| formula | space group | case | functional | volume [Å³/atom] | measured |
|---|---|---|---|---|---|
| Ti₂Co | I4/mmm | under 4 GPa pressure | OFR2 | 13.6 | Ti2Co (Fd-3m) at ambient pressure: volume 12.70 Å³/atom (diffraction) |
| chalcopyrite CuGaTe2 | I-42d | +1.5% uniaxial strain along [110] | PBEsol+D3(BJ) | 26.0 | - |
| NaMgAu₂In₂ | P3̄m1 | - | PET-MAD-S 1.6 (machine-learned potential) | 21.0 | - |
| HfTiIr₂Cu₂Ga₂ | P4̄m2 | - | SG4 | 14.4 | - |
| MgV₂S₆ | C2/m | (001)-plane biaxial strain: +3% | PET-OMAD-S (machine-learned potential) | 23.2 | - |
| ZrV3N4 | I4/mmm | - | r²SCAN | 9.6 | - |
| NbO₂F | Cc | - | HSE06+D3(BJ) | 14.2 | - |
| Hf2TaNbC4 | Pmm2 | - | r²SCAN | 11.8 | - |
| Ni₂AlGe | P4/mmm | - | HISS | 11.7 | - |
| MgTe | P4₂/mnm | under 0.5 GPa pressure | GGA-PBEsol | 34.3 | MgTe (P63mc) at ambient pressure: volume 32.42 Å³/atom (diffraction) |
| MgZn₃Te₄ | Pm | - | r²SCAN | 29.9 | - |
| WN2 | P6422 | - | r²SCAN+D3(BJ) | 20.6 | WN2 (R-3m): volume 13.18 Å³/atom (diffraction) |
| La₂Se₃ | R3̄c | - | GGA-PBEsol | 32.3 | - |
| SbAl₃BAs₅ | R3m | - | PET-OMat-S (machine-learned potential) | 23.3 | - |
| Cu₇Ga | Fm3̄m | - | HSE | 12.3 | - |
| CuZnSb | Cmcm | - | optPBE-vdW | 20.2 | - |
| CSi₃ | P6̄m2 | - | r²SCAN | 14.8 | - |
| AuS2Cl | C2221 | - | r²SCAN+D4 | 24.6 | - |
| MgSn3S2Se2 | R-3m | - | r²SCAN | 24.3 | - |
| GeSi₃C₃Sn | Cm | - | r²SCAN+SOC | 13.8 | - |
| NaAsS₂ | Cc | - | GGA-PBEsol | 22.7 | NaAsS2 (P21/c): volume 23.00 Å³/atom (diffraction) |
| YNi₃Cu₂ | P6/mmm | (0001)-plane biaxial strain: +1.5% | r²SCAN | 13.9 | - |
| TiCoAl₅ | P4/mmm | - | HISS | 14.8 | - |
| HfOsCoGa | F4̄3m | - | mBEEF | 14.2 | - |
| Mg5CdZn4Sn2 | I4/mmm | +2.4% biaxial strain in the (001) plane | r²SCAN+D3(BJ) | 19.5 | - |
| Fr₃LuF₆ | I4/m | - | PET-MAD-S 1.6+D3(BJ) (machine-learned potential) | 24.7 | - |
| Ge7C | Amm2 | - | PBEsol+D3(BJ) | 19.5 | - |
| Ca₆TiS₈ | Fm3̄m | - | PET-OMat-S (machine-learned potential) | 24.0 | - |
| NbWGe2Si2 | Cmmm | - | LAK | 15.1 | - |
| tetradymite-type Sb2SeTe2 | R-3m | - | r²SCAN+rVV10 | 31.0 | volume 30.32 Å³/atom (302 K, diffraction) |
| Ta₅W | C2/m | - | GGA-PBEsol | 17.3 | - |
| Ta₄Cr₃ | P6/mmm | [0001] axis strained uniaxially by +3.6% | HSE | 15.5 | - |